First-principles data

ordered Zr$_{1.5}$Ti$_{0.5}$N (Amm2), (010) face, d$_{slab}$ = 11.5 Å; r2SCAN (remark: doubtful: it includes the strain energy of another functional's geometry); surface energy: 2.32 J/m2
InSb$_{3}$Se$_{2}$Te$_{4}$ (Pm); PBE+D3(BJ); lattice constant a: 7.208 Å; lattice constant b: 4.195 Å; lattice constant c: 9.918 Å; density: 6.535 g/cm³; mean distance to the nearest neighbour: 2.915 Å; β of the conventional cell: 103.3 °
Al$_{2}$NP (R3m), neutral nitrogen self-interstitial, calculated in a cell of 28 atoms; PBEsol; largest shift of a host atom: 0.776 Å
Ti4MoN5 (C2/m), neutral Ti vacancy (site 1 of 2), 30-atom cell; r2SCAN; mean outward shift of the defect site's first shell of neighbours: 0.076 Å; largest shift of a host atom: 0.217 Å
Li3In (I4/mmm), (100) surface, 4.2 Å film; PBE; work function: 3.15 eV
In3AlGa2P3As3 (P31m), neutral In-on-P antisite, 36-atom cell, from the pure elements; PBE; formation energy: 2.29 eV
ordered Hf$_{0.5}$Ti$_{0.5}$O$_{2}$ (P2$_{1}$2$_{1}$2), bismuth on the titanium site, site fraction 1/4; optB88-vdW (remark: doubtful); net spin moment of the cell: 0.001 μB; largest spin moment on one atom: 0.000 μB
SnZrSrBaO$_{6}$ (Pmmm); PBEsol (remark: doubtful: the cell and its end members may not have kept one structure); energy of mixing from Ba2ZrSnO6 and Sr2ZrSnO6 in the P4/mmm structure: 0.948 meV/atom
ordered W$_{0.5}$Mo$_{0.5}$Se$_{2}$ (Pmmn); HSE06; calculated smallest direct gap: 1.569 eV; vs experiment: W0.5Mo0.5Se2 (alloy, P63/mmc): smallest direct gap = 1.56 eV (optical absorption at room temperature)
tetragonal TiSrO$_{3}$, (100) face, d$_{slab}$ = 11.0 Å; PBEsol; electron affinity: 3.77 eV; vs experiment: TiSrO3 (perovskite, Pm-3m): electron affinity = 4.1 eV
TiTaCN (R3m); PBE; density of states within about 0.2 eV of the Fermi level: 0.326 states/eV per atom; mean Fermi velocity: 6.864 10⁵ m/s
ordered Mg$_{0.5}$Hg$_{0.5}$Te (R3m), (11-20) face, d$_{slab}$ = 4.6 Å; PBEsol; surface energy: 0.23 J/m2